Calculated properties

ZnCN2 in R-3m was studied in HSE, where its computed least direct gap equals 4.72 eV and its density equals 4.07 g/cm³.
Within r²SCAN, Heusler Ru2TiSi is found to have a computed least direct gap of 0.70 eV.
Within HSE, cubic Mg1 Os1 W1 Zn1 in F-43m is found to have a computed least direct gap of 1.18 eV and a computed band gap with spin-orbit coupling of 0.09 eV.
monoclinic O6 Pb1 Pt2 Sr1 in P21/m was studied in HSE, where its computed least direct gap equals 3.34 eV.
Within HSE, Cs2PdO2 in I4/mmm is found to have a computed least direct gap of 2.09 eV.
Within HSE, monoclinic Li1 O1 Rb1 in P21/m is found to have a computed least direct gap of 3.17 eV, a computed band gap with spin-orbit coupling of 3.15 eV, a density of 3.33 g/cm³ and an energy above competing phases of -3 meV/atom.
hexagonal Lu1 Nb3 O6 in P6322 was studied in r²SCAN, where its computed least direct gap equals 1.64 eV.
monoclinic Ag1 In1 O7 P2 in P21/c was studied in HSE, where its computed least direct gap equals 4.49 eV.
monoclinic Mo3 O12 V2 in P21/c was studied in HSE, where its computed least direct gap equals 2.45 eV and its computed band gap with spin-orbit coupling equals 2.45 eV.
Within HSE, 2H-YCuO2 in P63/mmc is found to have a computed least direct gap of 4.06 eV and a computed band gap with spin-orbit coupling of 3.93 eV. As measured, YCuO2 (phase not stated) has an optical gap of 3.5 eV.
LiCuSiS3 in C2221 was studied in HSE, where its computed least direct gap equals 3.27 eV, its density equals 2.91 g/cm³ and its energy above competing phases equals 2 meV/atom.
trigonal Ba4 Na2 O5 in P-3m1 was studied in HSE, where its computed least direct gap equals 3.64 eV.
HoTe2 in Pnnm was studied in HSE (remark: 4f levels left out), where its computed least direct gap equals 1.59 eV and its computed band gap with spin-orbit coupling equals 0.62 eV.
tetragonal As1 Hf1 Rb1 Se1 in P4/nmm was studied in HSE, where its computed least direct gap equals 0.58 eV and its computed band gap with spin-orbit coupling equals 0.27 eV.
tetragonal Ge2 O6 Pt1 in P42/mnm was studied in HSE, where its computed least direct gap equals 3.40 eV and its computed band gap with spin-orbit coupling equals 3.45 eV.
Within HSE, α-CdSO4 is found to have a computed least direct gap of 5.70 eV and a computed band gap with spin-orbit coupling of 5.33 eV.
Within HSE, La7Al5Ti3O24 in R3 is found to have a computed least direct gap of 4.81 eV, a density of 6.11 g/cm³ and an energy above competing phases of 22 meV/atom.
Within HSE, tetragonal Ge1 Hf1 O6 Sr2 in I4/m is found to have a computed least direct gap of 6.45 eV and a computed band gap with spin-orbit coupling of 6.39 eV.
cubic I1 Na3 O1 in Pm-3m was studied in r²SCAN, where its computed least direct gap equals 2.83 eV.
Within HSE, tetragonal Cu1 In1 Mg1 Te4 Zn1 in I-4 is found to have a computed least direct gap of 1.49 eV and a computed band gap with spin-orbit coupling of 1.24 eV.
Within HSE06+D3, hexagonal Cd1 Mg4 Te5 in P63/mmc is found to have a computed least direct gap of 1.81 eV, a computed band gap with spin-orbit coupling of 0.81 eV, a density of 5.62 g/cm³ and an energy above competing phases of 29 meV/atom.
monoclinic Fe8 Se18 Sn1 in P21/c was studied in HSE, where its computed least direct gap equals 1.05 eV.
monoclinic Ag1 La1 Te2 in P21/c was studied in HSE, where its computed least direct gap equals 1.27 eV and its computed band gap with spin-orbit coupling equals 1.04 eV.
Within r²SCAN, monoclinic Cs3 S15 Sc7 Zr3 in Cm is found to have a computed least direct gap of 0.56 eV and a computed band gap with spin-orbit coupling of 0.24 eV.
rhombohedral Bi1 Li1 Mg4 Te3 in R3m was studied in HSE, where its computed least direct gap equals 2.15 eV and its computed band gap with spin-orbit coupling equals 1.68 eV.
Within HSE06+D3, tetragonal As1 Cu3 O4 in I-42m is found to have a computed least direct gap of 0.70 eV, a computed band gap with spin-orbit coupling of 0.52 eV, a density of 5.78 g/cm³ and an energy above competing phases of 150 meV/atom.
Within HSE, monoclinic O6 Sn5 in Cc is found to have a computed least direct gap of 2.64 eV.
Within HSE, orthorhombic Cd1 Cu2 S4 Si1 in Pnma is found to have a computed least direct gap of 2.17 eV. In experiments on Cd1 Cu2 S4 Si1 (Pmn21), the optical gap is 2.52 eV (at an unstated temperature, by diffuse reflectance spectroscopy).
tetragonal Hf1 Mg1 N2 in I41/amd was studied in HSE, where its computed least direct gap equals 1.79 eV, its computed band gap with spin-orbit coupling equals 1.73 eV, its density equals 8.59 g/cm³ and its energy above competing phases equals -148 meV/atom.
monoclinic O4 P1 Y1 in P21/c was studied in HSE, where its computed least direct gap equals 7.63 eV. As measured, O4 P1 Y1 (I41/amd) has an optical gap of 8.55 eV (powder, 7 K, exciton peak in VUV luminescence excitation spectrum).
orthorhombic O2 P1 in Pnma was studied in HSE06+D3, where its computed least direct gap equals 6.79 eV and its density equals 2.91 g/cm³. In experiments on P2O4 (phase not stated), the density is 2.54 g/cm³ (molecular formula P4O8).
Within HSE, Be3Ga2Si6O18 in P6/mcc is found to have a computed least direct gap of 6.76 eV.